formula & space group & case & theory & remark & result & observed \\
\hline
orthorhombic Ba$_2$ZnSe$_3$ & Pnma & - & DFT-HSE06 & - & calculated band gap 2.65 eV & - \\
Chevrel-phase SrMo$_6$Se$_8$ & - & - & DFT-r2SCAN & - & density 6.58 g/cm³; energy above competing phases -11 meV/atom; cohesive energy 4.57 eV/atom; states at Fermi level 0.57 per eV per atom & - \\
orthorhombic Zn$_4$O$_3$S & Pmn2$_1$ & - & r²SCAN, harmonic & - & lowest optical phonon at Γ (negative if imaginary) by r2SCAN 80 cm⁻¹; highest phonon at Γ without the LO shift by r2SCAN 526 cm⁻¹; lowest phonon among the waves that double the cell (negative if imaginary) by r2SCAN 53 cm⁻¹; most imaginary phonon (negative, or 0 if there is none) by r2SCAN 0 cm⁻¹; top of the phonon spectrum by r2SCAN 546 cm⁻¹; mean phonon frequency by r2SCAN 286 cm⁻¹ & - \\
Ge2Te3 & P-31m & - & vdW-DF-cx & - & energy of formation -0.03 eV per atom & - \\
monoclinic SiSeS & P2$_1$/c & scheme: MBD-FI, parts: layers & HSE06+MBD-FI & - & exfoliation energy in HSE06+MBD-FI 9.0 meV/Å² & - \\
orthorhombic Na$_3$MoO$_4$ & Pmn2$_1$ & - & r²SCAN+U+rVV10 & - & shear modulus 18 GPa; Young's modulus 48 GPa & - \\
orthorhombic Sc$_5$Si$_2$Te$_2$ & Cmce & - & DFT-r2SCAN & - & net moment 0.22 μB per atom & - \\
Ti2ZnGa3 & Cmmm & (130) surface & DFT-r2SCAN & - & work function 4.29 eV & - \\
cubic Nd$_3$Cu$_3$Bi$_4$ & I$\bar{4}$3d & - & DFT-HSE06 & 4f levels left out & calculated least direct gap 0.58 eV & - \\
Sr2P4O12·6H2O & P-1 & - & r²SCAN+rVV10 & - & bulk modulus 45 GPa & - \\
monoclinic Zr$_4$Co$_2$In$_4$Sn & P2/m & - & DFT-r2SCAN & - & density 7.88 g/cm³; energy above competing phases 22 meV/atom; cohesive energy 4.51 eV/atom; states at Fermi level 0.28 per eV per atom & - \\
trigonal TiS$_2$ & P$\bar{3}$m1 & - & DFT-r2SCAN & - & energy of formation -1.50 eV per atom & formation enthalpy = -407.1 kJ/mol (hexagonal, 298 K) \\
cubic ordered V$_3$Sn$_{0.5}$Si$_{0.5}$ & Pm$\bar{3}$ & - & DFT-r2SCAN & the magnetic order is undecided & net moment 0.17 μB per atom & - \\
tetragonal Ra$_2$HBr$_2$F & P4/nmm & - & DFT-r2SCAN & - & energy of formation -2.48 eV per atom & - \\
orthorhombic antiperovskite Ca$_3$AsN & - & - & r²SCAN+rVV10 & - & volume 21.1 Å³ per atom & volume = 21.45 Å³/atom (diffraction) \\
MoCoP & Pnma & (112) surface & DFT-r2SCAN & - & surface energy 2.07 J/m² & - \\
orthorhombic MnPd$_5$H$_4$ & Cmmm & - & DFT-r2SCAN & - & energy of formation -0.20 eV per atom & - \\
tetragonal K$_2$WCl$_6$ & I4/mmm & - & DFT-r2SCAN & - & net moment 0.00 μB per atom & - \\
cubic ordered Ge$_{0.75}$Si$_{0.25}$Te(310) slab & Pm$\bar{3}$m & - & r²SCAN+rVV10 & - & surface energy 0.39 J/m² & - \\
NaZr2VF11 & C2/m & - & r²SCAN+U & - & energy of formation -3.74 eV per atom & - \\
orthorhombic Zr$_3$Zn$_{11}$(010) slab & Immm & - & DFT-r2SCAN & - & surface energy 1.46 J/m² & - \\
Sc2SnSb & Cmcm & - & HSE06 with spin-orbit coupling & - & narrowing of HSE06's band gap by spin-orbit coupling 0.00 eV; band gap by HSE06 without spin-orbit coupling 0.00 eV & - \\
tetragonal AgGa$_3$As$_2$Se$_2$ & P$\bar{4}$m2 & - & DFT-HSE06 & - & calculated band gap 1.00 eV & - \\
As2TeSe2 & Pmn21 & - & DFT-r2SCAN & - & density 4.47 g/cm³; energy above competing phases 7 meV/atom; cohesive energy 2.70 eV/atom & - \\